First-principles data

Within GGA-PBEsol, BaCd2PtSi (barium cadmium platinum silicide) (space group I4mm) is found to have a volume of 23 Å³ per atom.
Within PET-MAD-S 1.6+D3(BJ) (machine-learned potential), H5NI2 (space group Imm2) is found to have a volume of 19 Å³ per atom.
intermetallic WRu3Ga2 (space group P4/mmm) was studied in GGA-PBEsol, where its volume equals 14 Å³ per atom.
layered antiperovskite Li7O2Br3 (space group I4/mmm) was studied in vdW-DF3-opt1, where its volume equals 14 Å³ per atom. Experiment gives Li7O2Br3 (I4/mmm) a volume of 14.66 Å³/atom (diffraction).
Within GGA-PBEsol, intermetallic Fe2CoSn3 (space group Cmmm) is found to have a volume of 17 Å³ per atom.
Nb2CoNi3Si4 (niobium cobalt nickel silicide) (space group C222) was studied in SevenNet-0 (machine-learned potential), where its volume equals 13 Å³ per atom.
W3TiC4 (space group Pmm2) was studied in GGA-PBEsol, where its volume equals 10 Å³ per atom.
Li2CsI3 (space group P-4m2) (at 4 GPa) was studied in r²SCAN, where its volume equals 32 Å³ per atom.
MgCu2SiS2TeSe (space group P1) was studied in GGA-PBEsol, where its volume equals 21 Å³ per atom.
CuAgAl2Se2Te2 (space group P1) was studied in r²SCAN, where its volume equals 26 Å³ per atom.
Tl3SbS3 (space group R3m) was studied in PET-OMat-S (machine-learned potential), where its volume equals 30 Å³ per atom.
InB3Sb2As2 (space group Amm2) was studied in optB88-vdW, where its volume equals 20 Å³ per atom.
ZrNbSb (zirconium niobium antimonide) (space group I4/mmm) (+1% equibiaxial strain in (100)) was studied in GGA-PBEsol, where its volume equals 21 Å³ per atom.
Ca3AgMg2 (space group P4/mmm) was studied in HSE, where its volume equals 30 Å³ per atom.
NaAg2Cl3 (sodium silver chloride) (space group I4/mmm) was studied in r2SCAN+D3(BJ), where its volume equals 21 Å³ per atom.
NaFeS3 (space group R-3) was studied in GGA-PBEsol, where its volume equals 19 Å³ per atom.
Mg6ZnAl (space group Pm-3) was studied in MS-PBEl, where its volume equals 21 Å³ per atom.
Within HSE, TaVGe (tantalum vanadium germanide) (space group P4/nmm) is found to have a volume of 15 Å³ per atom.
Pd (space group R-3m) was studied in MEAM (force field), where its volume equals 15 Å³ per atom. As measured, Pd (Fm-3m) has a volume of 14.71 Å³/atom (diffraction).
TlInBi2S4 (space group R-3m) (1 + 1 superlattice) was studied in DFT-LDA, where its volume equals 25 Å³ per atom.
Sn4CdSeTe4 (space group R3m) was studied in HSE12, where its volume equals 31 Å³ per atom.
intermetallic FeCd2 (space group Cmcm) was studied in SevenNet-0 (machine-learned potential), where its volume equals 18 Å³ per atom.
Within PBE0+SOC, HgTl2PbCl4 (mercury thallium lead chloride) (space group C2/m) is found to have a volume of 33 Å³ per atom.
ordered Sc0.75In0.25N (space group Cmmm) (+4.5% equibiaxial strain in (001)) was studied in DFT-LDA, where its volume equals 12 Å³ per atom.
intermetallic Ru5Ag3 (space group Amm2) was studied in r²SCAN, where its volume equals 15 Å³ per atom.
Within HSE, intermetallic Cu6InSn (space group P-6m2) is found to have a volume of 14 Å³ per atom.
LaHfNbO6 (lanthanum hafnium niobium oxide) (space group P-31c) was studied in r²SCAN, where its volume equals 14 Å³ per atom.
Within mBEEF, intermetallic TiNb2Al2 (space group P4/mbm) is found to have a volume of 17 Å³ per atom.
Within r²SCAN, ordered In0.5Ga0.5P0.25Sb0.75 (space group P3m1) (+1.6% uniaxial strain parallel to [0001]) is found to have a volume of 30 Å³ per atom.
ordered Cd0.25Hg0.75O (space group Pm-3m) was studied in r²SCAN, where its volume equals 14 Å³ per atom.
Within r²SCAN, intermetallic NbPt2Al3 (space group P4/mmm) is found to have a volume of 15 Å³ per atom.
Within PET-OMAD-S (machine-learned potential), ordered Sr0.25Ca0.75AuSb (space group Fmm2) is found to have a volume of 25 Å³ per atom.